Simulation summary

LuYCl3 [C2/m]; HSEsol; net magnetization 0.00 μB/atom
RaSnCl6 [R-3m]; r2SCAN+rVV10; formation enthalpy -1.89 eV/atom
(P4S3)(NH3) [P21/m]; r2SCAN+D4; formation enthalpy -0.22 eV/atom
cubic ZrZnF₆; HSE06; V/N 16.5 A^3/atom
triclinic Ba₃P₁₄ [P1̄]; r2SCAN+rVV10; V/N 27.6 A^3/atom; vs lab value: Ba3P14 (P21/c): volume = 24.94 Å³/atom (diffraction)
NaOH·4H2O [Pm]; r2SCAN+rVV10; theoretical density 1.56 g/cc; energy relative to the most stable decomposition products 35 meV per atom; E_coh 3.56 eV/atom
cubic MgEu [Pm3̄m]; r2SCAN; net magnetization 0.00 μB/atom
orthorhombic Fe₂B [Fddd]; PBE; largest atom-resolved magnetic moment 1.86 μ_B; magnetisation μ0M 1.55 T; magnitude of the spin polarisation P at the Fermi energy 14 %; energy change from FM to the most stable non-FM ordering 91 meV per magnetic atom; vs lab value: Fe2B (tetragonal CuAl2-type, I4/mcm): ordered moment = 1.9 μB (for Fe); Fe2B (tetragonal, I4/mcm): saturation magnetisation = 1.596 T (293 K)